Compound  Symmetry  Case  Theory  Result  measured
PdAuSn  I4/mmm  -  DFT-PBEsol  ρ 12.63 g/cc; average distance from each atom to its closest neighbor 2.748 angstrom; lattice parameter a 4.092 angstrom; c lattice constant 13.26 angstrom; mean distance d_avg of the 12 nearest atoms from the Pd site 2.853 angstrom  -
Na  Im-3m  -  DFT-PBEsol  ρ 1.051 g/cc; average distance from each atom to its closest neighbor 3.613 angstrom; lattice parameter a 4.172 angstrom; mean distance d_avg of the 8 nearest atoms from the Na site 3.613 angstrom  density 0.97 g/cm³ (β, bcc, 293 K), a = 4.28 Å
Ti3InN4  #221  -  DFT-PBEsol  ρ 6.396 g/cc; average distance from each atom to its closest neighbor 2.169 angstrom; lattice parameter a 4.338 angstrom; mean Ti–neighbor distance (6 nearest neighbors) 2.169 angstrom; mean In–neighbor distance (6 nearest neighbors) 2.169 angstrom  -
B1 sodium bromide  -  -  DFT-PBEsol  ρ 3.303 g/cc; average distance from each atom to its closest neighbor 2.957 angstrom; lattice parameter a 5.915 angstrom; mean distance d_avg of the 6 nearest atoms from the Br site 2.957 angstrom  density 3.203 g/cm³ (cubic, 298 K), a = 5.973 Å (299 K, X-ray diffraction)
Ag2CuIn  #119  -  DFT-PBEsol  ρ 9.964 g/cc; average distance from each atom to its closest neighbor 2.841 angstrom; lattice parameter a 4.070 angstrom; c lattice constant 7.929 angstrom; mean distance d_avg of the 12 nearest atoms from the In site 2.853 angstrom  -
antifluorite sodium oxide  -  -  DFT-PBEsol  ρ 2.436 g/cc; average distance from each atom to its closest neighbor 2.394 angstrom; lattice parameter a 5.529 angstrom; mean distance d_avg of the 8 nearest atoms from the O site 2.394 angstrom  density 2.395 g/cm³, a = 5.55 Å (295 K)
cubic potassium antimonide  -  -  DFT-r2SCAN  ρ 2.626 g/cc; average distance from each atom to its closest neighbor 3.662 angstrom; lattice parameter a 8.456 angstrom; mean distance d_avg of the 8 nearest atoms from the K site 3.662 angstrom  density 2.59 g/cm³ (cubic, BiF3 type, X-ray density), a = 8.493 Å (cubic, BiF3 type)
SrLaBi  #44  -  DFT-r2SCAN  ρ 6.570 g/cc; average distance from each atom to its closest neighbor 3.407 angstrom; lattice parameter a 4.883 angstrom; b-axis lattice constant 4.980 angstrom; c lattice constant 18.10 angstrom; mean Sr–neighbor distance (5 nearest neighbors) 3.508 angstrom  -
C15 YPt2  -  -  DFT-PBEsol  ρ 14.53 g/cc; average distance from each atom to its closest neighbor 2.840 angstrom; lattice parameter a 7.594 angstrom; mean distance d_avg of the 16 nearest atoms from the Y site 3.183 angstrom  a = 7.59 Å (C15)
wurtzite ZnS  P63mc  -  DFT-PBEsol  ρ 4.220 g/cc; average distance from each atom to its closest neighbor 2.317 angstrom; lattice parameter a 3.779 angstrom; c lattice constant 6.202 angstrom; mean distance d_avg of the 4 nearest atoms from the Zn site 2.318 angstrom  density 4.09 g/cm³ (wurtzite 2H, X-ray density), a = 3.82, c = 6.26 Å (wurtzite, 300 K)
NaInSe2  #140  -  DFT-PBEsol  ρ 4.980 g/cc; average distance from each atom to its closest neighbor 2.778 angstrom; lattice parameter a 7.637 angstrom; c lattice constant 6.764 angstrom; mean distance d_avg of the 10 nearest atoms from the Na site 3.286 angstrom  -
germanium (Ge)  -  under biaxial strain of -0.75% in the (001) plane  DFT-PBEsol  ρ 5.339 g/cc; average distance from each atom to its closest neighbor 2.448 angstrom; shortest Ge nearest-neighbour distance 2.448 angstrom; largest Ge–ligand distance in the first coordination shell 2.448 angstrom; (001) out-of-plane strain 0.569 %  unstrained Ge (Fd-3m): density 5.323 g/cm³ (at STP)